Computed values

HSE06 predicts that triclinic LaPdO₄ (P-1) (remark: doubtful: the run may have ended in a false, metastable or unconverged electronic or spin state) has a formation energy of -1.46 eV per atom.
PET-OMat-S (machine-learned potential) gives tetragonal Ga₄PAs₂Sb (P-4m2) a lowest optical phonon at the zone centre (negative if imaginary) of 55.04 cm⁻¹.
r2SCAN predicts that Ti2CuAl3 (R-3m) (+2.25% biaxial strain in the (11-20) plane) has a strain normal to the (11-20) plane of -1.021 %.
PBEsol predicts that monoclinic YAgSe₂ (P2/m) (keeping the YAgS₂ lattice) has a mean distance to the nearest neighbour of 2.578 Å and a mean distance from the Se site to its 5 nearest neighbours of 2.689 Å.
MACE-MPA-0 (machine-learned potential) predicts that orthorhombic Tl₂Au₂Se₃S (Amm2) (ε = +2.4% along [010], all other strain components zero) (remark: without LO-TO splitting) has a highest zone-center phonon frequency of 290 cm⁻¹.
PBEsol predicts that tetragonal Ta₃V₂ (I4/mmm) has an elastic constant C33 of 288.2 GPa, an elastic constant C44 of 48.12 GPa, a Poisson's ratio (Hill average) of 0.381, a longitudinal speed of sound in a polycrystal of 4.476 km/s, a transverse speed of sound in a polycrystal of 1.965 km/s and an elastic Debye temperature of 263.1 K.
rVV10 predicts that monoclinic Y₂H₂SeS₃ (Pm) (uniaxial strain ∥ [010]: -1.5%) has a lowest optical phonon at the zone centre (negative if imaginary) of 60.80 cm⁻¹.
PBEsol predicts that cubic Zr₆AgGa (Pm-3) has a resistivity at 300 K of 47.6 μΩ cm.
r2SCAN+D3(BJ)-ATM predicts that triclinic Ta₂AgCl₁₂ (P-1) has a volume of 25.5 Å³ per atom.
evGW0@PBEsol predicts that NbIrSi (F-43m) (on the lattice of NbIrGe) has a calculated smallest direct gap of 1.655 eV.
HSE06 gives tetragonal TiNi (P4/nmm) a density of states within about 0.2 eV of the Fermi level of 0.763 states/eV per atom and a mean Fermi velocity of 2.656 10⁵ m/s.
HSEsol gives monoclinic AlInTe₂ (Cm) a density of states within about 0.4 eV of the Fermi level of 0.186 states/eV per atom.
In the lab, NiB (Cmcm) shows a band gap of 0 eV (metallic, no gap). r2SCAN gives monoclinic NiB (P2₁/m) a calculated band gap of 0.00 eV.
DD-PBE0 gives orthorhombic Li₄CuNI₂ (Immm) a calculated band gap of 2.96 eV.
r2SCAN+D3(BJ)-ATM gives rhombohedral Ca₂Pd₃In (R-3m) a formation energy of -0.76 eV per atom.
In the lab, Ni3Fe (Pm-3m) shows a saturation moment per atom of 1.2 μB (Cu3Au type, ordered, approximate). HSE12s gives L12 Ni₃Fe (Pm-3m) a net magnetic moment of 1.54 μB per atom.
PET-MAD-S 1.6 (machine-learned potential) gives rhombohedral RbYSeTe (R3m) a formation energy of -1.86 eV per atom.
PET-OMAD-S (machine-learned potential) gives Ti2VPd3Ge3 (Amm2) (remark: not the ground state) a lowest optical phonon at the zone centre (negative if imaginary) of 90.93 cm⁻¹.
vdW-DF3-opt1 gives tetragonal Ta₂Pb (I4/mmm) a density of states within about 0.2 eV of the Fermi level of 0.428 states/eV per atom and a mean Fermi velocity of 5.239 10⁵ m/s.
r2SCAN+D3(BJ) predicts that orthorhombic Zr₂HfN₃ (Immm) (keeping the Zr₂NbN₃ lattice) has a calculated band gap of 0.00 eV.
PBEsol predicts that AgCu2Al (I4/mmm) has a bulk modulus of 139 GPa.
AK13 predicts that tetragonal RbKZnO₂ (I4mm) has a mean electron effective mass of 1.19 electron masses.
r2SCAN predicts that PdAuIn2 (P-3m1) (+3% biaxial strain in the (0001) plane) has a volume of 22.1 Å³ per atom.
PBEsol gives monoclinic Na₂Li₂ZrO₄ (C2/m) a mean electron effective mass of 0.60 electron masses.
PET-OMat-S (machine-learned potential) predicts that tetragonal YAsTe (P4/nmm) (at p = 3 GPa) has a lowest optical phonon at the zone centre (negative if imaginary) of -39.24 cm⁻¹.
PBEsol+DMFT gives cubic W₂CrFe (Fm-3m) a largest lasting moment of a d shell in the paramagnet of 1.489 μB and a largest instantaneous moment of a d shell of 2.128 μB.
MACE-MPA-0 (machine-learned potential) predicts that SrCuSi3 (I4mm) (remark: without LO-TO splitting) has a highest zone-center phonon frequency of 313 cm⁻¹.
r2SCAN predicts that rutile VO2 (P42/mnm) (+2% uniaxial strain along [110], other dimensions held) has a net magnetic moment of 0.33 μB per atom.
PBEsol predicts that tetragonal MoPt₂Ni (P4/mmm) has a density of states within about 0.2 eV of the Fermi level of 1.046 states/eV per atom, a mean Fermi velocity of 3.985 10⁵ m/s, a Poisson's ratio (Hill average) of 0.288, a longitudinal speed of sound in a polycrystal of 5.274 km/s, a transverse speed of sound in a polycrystal of 2.876 km/s and an elastic Debye temperature of 397.8 K.
In the lab, BN (hexagonal (layered), P63/mmc) shows a smallest direct gap of 6.42 eV (film, 300 K, photocurrent excitation spectroscopy). PBEsol+D3 gives c-BN (uniaxial strain ∥ [001]: +2.4%) a calculated smallest direct gap of 8.638 eV.
r2SCAN gives orthorhombic Al₅As₄Sb (Imm2) (remark: doubtful: two programs disagree under PBEsol) a volume of 24.1 Å³ per atom.
AM05 predicts that Ti3Cu2Zn (P4/mmm) (remark: doubtful: it includes the strain energy of another functional's geometry) has a formation energy of -0.08 eV per atom.